Pd₇AgSe₂ in I4/mmm, tetragonal, neutral selenium vacancy, 30-atom simulation cell by SG4 (remark: doubtful: the average over energy may be far from the value at the Fermi level itself, and can even change the other way) -> DOS near EF (about ±0.4 eV) 0.668 states/eV per atom
Pd₅In₂Ge in Pbam, orthorhombic by DFT (PBEsol) -> DOS near EF (about ±0.4 eV) 0.373 states/eV per atom
Cu₁₀Sn₅Te₁₃I₂ in P1, triclinic, near pair by BEEF-vdW (remark: doubtful: the average over energy may be far from the value at the Fermi level itself, and can even change the other way) -> DOS near EF (about ±0.4 eV) 0.331 states/eV per atom
Ni₆HfGe₄ in P6̄m2, hexagonal, copper incorporated on the nickel sublattice (11-fold site), 1 in every 18 substituted by HSE12s -> DOS near EF (about ±0.4 eV) 0.348 states/eV per atom
Tl₅In₃C₆ in Pm, monoclinic by DFT (r2SCAN) -> DOS near EF (about ±0.4 eV) 0.155 states/eV per atom
L12 TiAl3 in Pm-3m, Pb substituting for Ti, 25% Pb by DFT-LDA -> DOS near EF (about ±0.4 eV) 0.493 states/eV per atom
Cu₂GeS₃ in Imm2, orthorhombic, sodium incorporated on the copper sublattice, Na doping level: 25% by DFT (PBEsol) -> DOS near EF (about ±0.4 eV) 0.137 states/eV per atom
HfTaGa in Ima2, orthorhombic by N12 -> DOS near EF (about ±0.4 eV) 0.510 states/eV per atom
V₂MnCo₉ in P4/mmm, tetragonal by DFT (PBEsol) -> DOS near EF (about ±0.4 eV) 1.190 states/eV per atom, spin polarisation in the vicinity of the Fermi level 22.74 %, max. atomic spin moment ms 1.913 Bohr magnetons
Hf₂TaAlC₃ in R3m, rhombohedral, neutral antisite carbon on the aluminum sublattice, 28-atom simulation cell by DFT (r2SCAN) -> DOS near EF (about ±0.4 eV) 0.284 states/eV per atom
A15 Mo3Si in Pm-3n, Cd substituting for Mo, 1 in 24 by mBEEF (remark: doubtful: the average over energy may be far from the value at the Fermi level itself, and can even change the other way) -> DOS near EF (about ±0.4 eV) 0.500 states/eV per atom
CaScSb in I4/mmm, tetragonal by vdW-DF3-opt2 -> DOS near EF (about ±0.4 eV) 1.020 states/eV per atom
Sc₆IrSb₂ in P31m, trigonal, neutral scandium vacancy (12-fold site), 27-atom simulation cell by r2SCAN+SOC -> DOS near EF (about ±0.4 eV) 0.870 states/eV per atom
Fe3Ge in Pm-3m by DFT (PBEsol) -> DOS near EF (about ±0.4 eV) 0.931 states/eV per atom, spin polarisation in the vicinity of the Fermi level -52.17 %, max. atomic spin moment ms 2.140 Bohr magnetons; vs measured: ordered moment 2.2 μB (for Fe, by magnetisation measurements)
hexagonal WC in P6̄m2, hexagonal, magnesium incorporated on the tungsten sublattice, Mg doping level: 4.17% by DFT (PBEsol) -> DOS near EF (about ±0.4 eV) 0.255 states/eV per atom
ZrTiSi2Te2 in P4mm by HISS (remark: doubtful: it relaxed to a cell whose proportions differ from the given one's by over 8%) -> DOS near EF (about ±0.4 eV) 0.197 states/eV per atom
Au₁₃Ag₃ in Amm2, orthorhombic, neutral antisite silver on the gold sublattice (site 7 of 7), 32-atom simulation cell by r2SCAN+rVV10 -> DOS near EF (about ±0.4 eV) 0.265 states/eV per atom
Li₂MgIn in Fm3̄m, cubic, copper incorporated on the lithium sublattice, 1 in every 16 substituted by HSE03 -> DOS near EF (about ±0.4 eV) 0.259 states/eV per atom
Mo₃S₃Br in R3̄, rhombohedral, neutral antisite bromine on the molybdenum sublattice, 28-atom simulation cell by DFT (PBEsol) -> DOS near EF (about ±0.4 eV) 0.452 states/eV per atom
Sc₃Se in Pnma, orthorhombic by HISS -> DOS near EF (about ±0.4 eV) 0.604 states/eV per atom
Ni₆AgS₈ in R3̄, rhombohedral, neutral native sulfur interstitial, 30-atom simulation cell by r2SCAN+rVV10 -> DOS near EF (about ±0.4 eV) 0.518 states/eV per atom
MoRh7 in Fm-3m by DFT (PBEsol) -> DOS near EF (about ±0.4 eV) 1.123 states/eV per atom
CrPd6Sn in P4/mmm by mBEEF -> DOS near EF (about ±0.4 eV) 0.898 states/eV per atom, spin polarisation in the vicinity of the Fermi level 37.18 %, max. atomic spin moment ms 3.513 Bohr magnetons
Zr3Ge in P1 by TASK -> DOS near EF (about ±0.4 eV) 0.830 states/eV per atom